First-principles data

Task: estimate the PBE+D3(BJ) result for W3ReSSe7 in P3m1, trigonal.
Answer: density of states within about 0.4 eV of the Fermi energy 0.252 states/eV per atom

Task: estimate the PBE result for Mo2ZrN3 in P-6m2.
Answer: density of states within about 0.4 eV of the Fermi energy 0.541 states/eV per atom and ΔE vs. P-3m1 order -0.926 meV/atom

Q: What does LDA give for ordered Zr0.75Ti0.25Zn2 in R3m, rhombohedral (+1.5% uniaxial strain along [0001])?
A: The density of states within about 0.4 eV of the Fermi energy is 1.015 states/eV per atom.

Task: estimate the PBEsol result for lautite (CuAsS) in Pnma (+2.25% biaxial strain in the (001) plane, other dimensions held).
Answer: density of states within about 0.4 eV of the Fermi energy 0.115 states/eV per atom, energy relative to the unstrained structure 9.285 meV/atom and average in-plane stress (tensile positive) 3.487 GPa

Task: estimate the PBE result for Mg2NbO4 in Imma, orthorhombic (on the lattice of Mg2TiO4) (remark: doubtful).
Answer: density of states within about 0.4 eV of the Fermi energy 0.221 states/eV per atom

Task: estimate the PBE result for MoSn3S8 in R-3m, rhombohedral (-3.6% biaxial strain in the (11-20) plane, other dimensions held).
Answer: density of states within about 0.4 eV of the Fermi energy 0.359 states/eV per atom, spin polarization near E_F 45.03 %, maximum local spin moment 1.258 μB, energy relative to the unstrained structure 20.30 meV/atom and average in-plane stress (tensile positive) -3.750 GPa

Task: estimate the PBE result for RuNiCo in P3m1.
Answer: density of states within about 0.4 eV of the Fermi energy 1.374 states/eV per atom and maximum local spin moment 1.506 μB

Q: What does optB88-vdW give for Co3NiSi8 in C2/m, monoclinic (+2.4% biaxial strain in the (100) plane, other dimensions held)?
A: The density of states within about 0.4 eV of the Fermi energy is 0.316 states/eV per atom.

Q: What does LAK give for pyrite-type platinum dibismuthide?
A: The density of states within about 0.4 eV of the Fermi energy is 0.305 states/eV per atom.

Task: estimate the PBE result for CuIn5O8 in F-43m, cubic (+1.5% uniaxial strain along [001], other dimensions held).
Answer: density of states within about 0.4 eV of the Fermi energy 0.235 states/eV per atom, energy relative to the unstrained structure 1.433 meV/atom and stress along the uniaxial loading direction (positive for tension) 2.529 GPa

In experiments on V4GaS8 (rhombohedral lacunar spinel, R3m), the ordered moment is 0.22 μB (for V, 1.5 K, powder neutron diffraction).
Q: What does PBE give for cubic V4GaS8?
A: The density of states within about 0.4 eV of the Fermi energy is 0.406 states/eV per atom, the spin polarization near E_F is -27.61 % and the maximum local spin moment is 1.208 μB.

Task: estimate the GFN1-xTB (tight binding) result for As2YB3N6 in P3m1 (at 8 GPa) (remark: doubtful: it relaxed to a cell whose proportions differ from the given one's by over 8%).
Answer: density of states within about 0.4 eV of the Fermi energy 0.448 states/eV per atom

Task: estimate the SCAN result for Si5C7 in Amm2, orthorhombic (at 1.5 GPa).
Answer: density of states within about 0.4 eV of the Fermi energy 0.231 states/eV per atom

Task: estimate the r2SCAN result for ZrTi6N7 in C2/m (+1.6% biaxial strain in the (001) plane, other dimensions held).
Answer: density of states within about 0.4 eV of the Fermi energy 0.424 states/eV per atom, energy relative to the unstrained structure 9.878 meV/atom and average in-plane stress (tensile positive) 10.02 GPa

Q: What does r²SCAN+D3(BJ) give for Ge4Si5C3 in P3m1, trigonal (at 2 GPa) (remark: doubtful)?
A: The density of states within about 0.4 eV of the Fermi energy is 0.124 states/eV per atom.

Q: What does SCAN give for hessite (silver telluride) (-0.8% biaxial strain in the (010) plane) (remark: doubtful)?
A: The density of states within about 0.4 eV of the Fermi energy is 0.058 states/eV per atom.

Q: What does LAK give for HfNb3O8 in Pmmm?
A: The density of states within about 0.4 eV of the Fermi energy is 0.389 states/eV per atom.

Q: What does PBE give for Hf2ZrMoO8 in P2, monoclinic (remark: doubtful)?
A: The density of states within about 0.4 eV of the Fermi energy is 0.276 states/eV per atom, the spin polarization near E_F is 97.68 % and the maximum local spin moment is 1.080 μB.

Task: estimate the rev-vdW-DF2 result for Zr2TiMoS8 in P2/m, monoclinic.
Answer: density of states within about 0.4 eV of the Fermi energy 0.404 states/eV per atom

Task: estimate the PBEsol result for AuCo2Sn in P-6m2, hexagonal (no spin) (remark: doubtful).
Answer: density of states within about 0.4 eV of the Fermi energy 1.550 states/eV per atom

Task: estimate the revPBE result for SrInGe in Pnma (+1% uniaxial strain along [100]).
Answer: density of states within about 0.4 eV of the Fermi energy 0.342 states/eV per atom

Task: estimate the PBEsol result for FeCoNi2 in Pmm2, orthorhombic (-1.2% biaxial strain in the (100) plane).
Answer: density of states within about 0.4 eV of the Fermi energy 0.840 states/eV per atom, spin polarization near E_F -46.17 %, maximum local spin moment 2.728 μB, energy relative to the unstrained structure 2.837 meV/atom and average in-plane stress (tensile positive) -3.538 GPa

Q: What does WC give for NaNb4O5F in P4/mmm (+2% biaxial strain in the (001) plane, other dimensions held)?
A: The density of states within about 0.4 eV of the Fermi energy is 0.250 states/eV per atom.

Task: estimate the PBEsol result for Ba2CuB6O12 in R-3, rhombohedral (remark: doubtful).
Answer: density of states within about 0.4 eV of the Fermi energy 0.136 states/eV per atom and spin polarization near E_F -93.29 %